* CoMo3B3 (Cmcm, #63): r2SCAN mean atomic volume 10.2 Å³/atom
* W2O3I4 (C2/m, #12): r2SCAN+D4 mean atomic volume 26.0 Å³/atom
* CaNaP (P-62m, #189): r2SCAN0 mean atomic volume 22.5 Å³/atom
* Dy5P4S (I4/m, #87): r2SCAN mean atomic volume 22.4 Å³/atom
* Nb5S4 (I4/m, #87): r2SCAN mean atomic volume 17.3 Å³/atom
* Fe2Sr2O5 (Ima2, #46): r2SCAN+U+rVV10 mean atomic volume 13.5 Å³/atom [expt.: volume 13.57 Å³/atom (diffraction)]
* Ga2MgY2 (P4/mbm, #127): r2SCAN mean atomic volume 23.3 Å³/atom
* Al2Co4FeCr (R-3m, #166): r2SCAN mean atomic volume 11.3 Å³/atom
* CdNa2Ge2S6 (Cc, #9): r2SCAN+rVV10 mean atomic volume 23.7 Å³/atom [expt.: volume 23.99 Å³/atom (296 K, diffraction)]
* Sn3Se3S (P21/m, #11): r2SCAN+rVV10 mean atomic volume 26.2 Å³/atom
* parkerite-type Bi2Pd3Se2, nonmagnetic calculation: r2SCAN+rVV10 mean atomic volume 21.8 Å³/atom
* NiTcTi2 (Fm-3m, #225): r2SCAN mean atomic volume 14.1 Å³/atom
* YAu6Si2 (P4/mmm): r2SCAN mean atomic volume 18.1 Å³/atom
* ZnGaAsS (R3m): r2SCAN mean atomic volume 21.3 Å³/atom
* K3ScB2O6 (P-3m1, #164): r2SCAN0 mean atomic volume 13.7 Å³/atom
* MgFeGe2O6 (C2/c): r2SCAN+U mean atomic volume 11.2 Å³/atom